First-principles data

neodymium ferrite (NdFeO3) in Pnma, #62 was studied in rVV10 (remark: in its own antiferromagnetic order; 4f moments left out), where its net magnetization equals 0.00 μB/atom.

Experimentally, Mg(OH)2 (P-3m1) has a formation enthalpy of -925.1 kJ/mol (hexagonal, 298 K). Within vdW-DF2, brucite Mg(OH)2 in P-3m1 is found to have a formation energy from the elements of -1.89 eV/atom.

Cs2AgInCl6 double perovskite in Fm-3m (on the r2SCAN+rVV10 structure) was studied in r2SCAN0, where its calculated direct band gap equals 3.48 eV.

When HoNiSb (F-43m) is measured, the volume is 20.74 Å³/atom (diffraction). Within PBE, HoNiSb in F-43m is found to have a mean atomic volume of 21.2 Å3/atom.

double perovskite barium nickel tungstate was studied in r²SCAN (remark: in its own antiferromagnetic order), where its net magnetization equals 0.00 μB/atom.

As measured, Tb (P63/mmc) has a C33 of 74.39 GPa (α, close-packed hexagonal, single crystal, 300 K) and a C44 of 21.4 GPa (α, hcp, single crystal, 300 K, adiabatic). hcp terbium metal was studied in optB88-vdW, where its elastic constant C33 equals 84.8 GPa, its elastic constant C44 equals 21.3 GPa and its elastic constant C66 equals 24.5 GPa.

When K2SiO3 (P21/c) is measured, the volume is 16.80 Å³/atom (diffraction). Within MACE-MPA-0 (a learned potential that was trained on PBE), at its own relaxed structure and not DFT's, K2SiO3 in P21/c is found to have a mean atomic volume of 17.8 Å3/atom.

As measured, Zn3P2 (P42/nmc) has a volume of 18.59 Å³/atom (diffraction). alpha-Zn3P2 in P42/nmc was studied in MS2, where its mean atomic volume equals 18.1 Å3/atom.

As measured, La5Si3 (I4/mcm) has a volume of 28.05 Å³/atom (diffraction). La5Si3 in I4/mcm, #140 was studied in MACE-MPA-0 (a learned potential that was trained on PBE), at its own relaxed structure and not DFT's, where its mean atomic volume equals 27.7 Å3/atom.

Measurements on K4Si23 (Pm-3n) find a Debye temperature of 577 K (type-I clathrate). Within rev-vdW-DF2, type-I clathrate K4Si23 is found to have a sound velocity, longitudinal of 7.65 km s⁻¹, a shear wave velocity of 4.59 km s⁻¹ and a Debye temperature θ_D of 554 K.

Within BLYP, Na6OS8Si3 in P21/c, #14 is found to have a mean atomic volume of 24.1 Å3/atom.

In the lab, AgGaSe2 (I-42d) shows a volume of 24.26 Å³/atom (diffraction). chalcopyrite silver gallium diselenide was studied in HSE06, where its mean atomic volume equals 25.2 Å3/atom.

Within an optimally tuned hybrid with spin-orbit coupling, defect chalcopyrite zinc gallium sulfide (single point on the r2SCAN geometry) is found to have a calculated direct band gap of 4.04 eV.

Experiment gives Al6Ca4O16W (sodalite type) a bulk modulus of 59 GPa. sodalite-type Al6Ca4O16W in I-43m, #217 was studied in revPBE+D3 (remark: D3 may have made this false), where its B_0 equals 80 GPa.

In the lab, Ba2BiInS5 (Cmc21) shows a = 4.253, b = 18.252, c = 12.685 Å (293 K, diffraction, on the paper's own axes). Ba2BiInS5 in Cmc21, #36 was studied in revPBE, where its lattice parameter a equals 4.233 Å, its lattice parameter b equals 18.816 Å and its cell length c equals 13.162 Å.

Within r2SCAN+rVV10, tetragonal pentamolybdenum trisilicide is found to have a net magnetization of 0.00 μB/atom.